Calculated properties

[r2SCAN] Ni₂Al (I4/mmm): average volume per atom = 11.2 Å³ per atom
[r2SCAN] MgH2 (Pa-3): average volume per atom = 9.1 Å³ per atom [experimental value: MgH2 (P42/mnm): volume 10.27 Å³/atom (diffraction)]
[r2SCAN+D4] sulfur dichloride (P2₁): average volume per atom = 28.7 Å³ per atom
[r2SCAN] RbCu₂F₇ (P2/c): average volume per atom = 13.2 Å³ per atom
[r2SCAN] Mn5PtSn2 (Amm2): average volume per atom = 16.6 Å³ per atom
[r2SCAN] BaPd₃Si₂ (P6/mmm): average volume per atom = 18.8 Å³ per atom
[r2SCAN] W₄Co₃B₂ (Cmmm): average volume per atom = 11.8 Å³ per atom
[r2SCAN] SnWO4 (C2): average volume per atom = 15.7 Å³ per atom [experimental value: SnWO4 (Pnna): volume 13.65 Å³/atom (diffraction)]